{"formula": "NaCdF3", "sg": "R3c", "case": "+1% uniaxial strain along [11-20]", "xc": "SevenNet-l3i5 (machine-learned potential)", "average volume per atom [Å3/atom]": 15.1}
{"formula": "hexagonal CsNbCl3", "sg": "P63/mmc, #194", "xc": "PET-OMat-S (machine-learned potential)", "average volume per atom [Å3/atom]": 29.5}
{"formula": "tetragonal Nb5Mo3", "sg": "P4/mmm, #123", "xc": "SevenNet-0 (machine-learned potential)", "average volume per atom [Å3/atom]": 17.4}
{"formula": "tetragonal K2LiAg3V2O8", "sg": "P-4, #81", "case": "+2% biaxial strain in the (001) plane", "xc": "PBEsol", "average volume per atom [Å3/atom]": 14.4}
{"formula": "orthorhombic Ca2SiTe4", "sg": "Imma, #74", "case": "Imma order with 46% unlike pairs", "xc": "PBEsol", "average volume per atom [Å3/atom]": 29.7}
{"formula": "Mg3Be3Se5Te", "sg": "P3m1", "xc": "r2SCAN", "average volume per atom [Å3/atom]": 22.6}
{"formula": "MnB2", "sg": "Pmmn", "xc": "PBEsol", "average volume per atom [Å3/atom]": 7.6, "experiment": "MnB2 (P6/mmm): volume 7.93 Å³/atom (diffraction)"}
{"formula": "tetragonal NiMo8", "sg": "I4/mmm, #139", "xc": "SG4", "average volume per atom [Å3/atom]": 14.9}